Task: estimate the PBE+D3(BJ) result for SnPt2S6 in P-3m1, no. 164.
Answer: elastic constant C33 32.71 GPa and elastic constant C44 20.60 GPa

Task: estimate the SevenNet-0 (machine-learned potential) result for BiAsO4 (bismuth orthoarsenate) in I-4, no. 82.
Answer: lowest optical phonon at the zone centre (negative if imaginary) 56.75 cm⁻¹

Task: estimate the PBEsol result for CrN (chromium(III) nitride) in I4/mmm, no. 139 (+0.5% biaxial strain parallel to (001)).
Answer: strain normal to the (001) plane -0.140 %

In the lab, NiFe (P4/mmm) shows a volume of 11.49 Å³/atom (diffraction).
Q: What does LDA give for NiFe in R-3m, no. 166?
A: The volume is 10.3 Å³/atom.

Task: estimate the optB88-vdW result for WMo3Te8 in Imm2 (-2.4% biaxial strain in the (001) plane).
Answer: hole mass (harmonic mean over directions) 1.312 m_e

Task: estimate the LDA result for GdZnTl in P63/mmc, no. 194 (remark: doubtful).
Answer: density of states within about 0.2 eV of the Fermi level 0.663 states/eV per atom and spin polarisation near the Fermi level -36.76 %

Task: estimate the PBE result for cubic BaVO3.
Answer: net moment 0.07 μB/atom

Measurements on unstrained AgCl (rock-salt, Fm-3m) find a band gap of 3.2 eV (300 K, indirect).
Task: estimate the GW (G0W0@PBE) result for rock-salt silver monochloride in Fm-3m, no. 225 (+3% strain along the [001] axis, no transverse cell relaxation).
Answer: calculated band gap 2.12 eV

Task: estimate the vdW-DF-C09 result for Mo2Fe in Fmmm, no. 69 (uniaxial [001] strain of +3%).
Answer: density of states within about 0.2 eV of the Fermi level 0.685 states/eV per atom, mean Fermi velocity 5.284 10⁵ m/s, spin polarisation near the Fermi level 8.41 % and largest spin moment on one atom 2.290 μB

As measured, unstrained Si3N4 (cubic spinel, Fd-3m) has a band gap of 4.8 eV (powder, soft X-ray absorption and emission spectroscopy).
Q: What does PBE give for willemite-II Si3N4 in I-43d (-1.5% biaxial strain in the (111) plane)?
A: The calculated smallest direct gap is 4.187 eV.

Task: estimate the SCAN result for TiWO5 in Amm2.
Answer: calculated band gap 0.00 eV

Q: What does PBE give for TaVCN in Pmm2, no. 25 (under 4 GPa)?
A: The volume is 10.0 Å³/atom.

Q: What does HSEsol give for TiSiO4 (titanium orthosilicate) in C2, no. 5 (+1% biaxial strain parallel to (001))?
A: The calculated band gap is 5.40 eV.

Q: What does PBE give for Mn3PdSb12 in P-1?
A: The net moment is 0.12 μB/atom.

Q: What does PBEsol give for ordered Ge0.5Si0.5O2 in P63, no. 173?
A: The calculated smallest direct gap is 4.280 eV.

Q: What does Stillinger-Weber (force field) give for ordered ZnS0.8Te0.2 in I-4m2, no. 119 (-3% biaxial strain parallel to (001))?
A: The energy relative to the unstrained cell is 14.70 meV/atom and the mean in-plane stress, positive in tension is -3.388 GPa.